sodium yttrium oxide (NaYO2) [R-3m] was studied in MACE-MPA-0 (machine-learned potential), where its volume equals 14.3 Å3/atom. When NaYO2 (C2/c) is measured, the volume is 13.62 Å³/atom (diffraction).